monoclinic AlGa2In3Sb6 (space group Cm); r2SCAN (remark: doubtful: it includes the strain energy of another functional's geometry); E_form -0.21 eV/atom
monoclinic GeSi3C3Sn (space group Cm), uniaxial [100] strain of +2%; PBEsol; lattice parameter along the a axis 6.923 Å; b 6.880 Å; c 5.761 Å; D_calc 4.624 g/cc; average distance from each atom to its closest neighbor 2.002 Å; shortest center-to-vertex distance in the Si coordination polyhedron 1.914 Å
Cd2Sb2O7 (space group Fd-3m), +3% uniaxial strain along [001]; PBE+D3; calculated minimum direct energy gap 0.419 eV
cubic NbVC2 (space group Fd-3m); MS2 (remark: doubtful: it includes the strain energy of another functional's geometry); total-energy difference E − E(ordered R-3m) 0.703 meV per atom
trigonal GaAlCu2O4 (space group P-31m); PBEsol; D_calc 5.746 g/cc; average distance from each atom to its closest neighbor 1.873 Å; lattice parameter along the a axis 5.038 Å; c 11.35 Å
tetragonal FeCa2O2Cl2 (space group I4/mmm); MACE-MPA-0 (machine-learned potential); compression modulus 78 GPa
tetragonal Ti2SrBaO6 (space group P4mm); WC; calculated minimum direct energy gap 2.215 eV [experiment: Ti2SrBaO6 (alloy, Pm-3m): smallest direct gap = 3.96 eV (film, optical transmittance)]
body-centered cubic Na; revPBE; volume per atom 38.4 Å3/atom [experiment: volume = 39.49 Å³/atom (293 K, diffraction)]
MgOsO3 (space group R-3); SevenNet-l3i5 (machine-learned potential) (remark: doubtful: it relaxed to a cell whose proportions differ from the given one's by over 8%); VRH shear modulus G 35.34 GPa; Young's modulus (Voigt–Reuss–Hill average) 97.69 GPa; C11 168.4 GPa; C12 123.3 GPa; C13 121.1 GPa; C33 173.7 GPa
tetragonal In2NiCo (space group P4/mmm), +2% equibiaxial strain in (100), other strain components zero; LDA; N(E) within ~0.2 eV of E_F 0.648 states/eV per atom; average Fermi velocity 4.092 10⁵ m/s; spin polarisation near the Fermi level -1.57 %; highest spin magnetic moment among all atomic sites 0.446 μB; E(ε) − E(0) 11.00 meV per atom; mean in-plane stress σ_∥ (positive = tensile) 6.039 GPa
trigonal TiS2 (space group P-3m1), uniaxial [1-100] strain of -1.2%; AM05; N(E) within ~0.2 eV of E_F 0.200 states/eV per atom; average Fermi velocity 3.600 10⁵ m/s
rock-salt LiBr; r2SCAN; melting point 700.2 K [experiment: melting point = 547 °C (cubic)]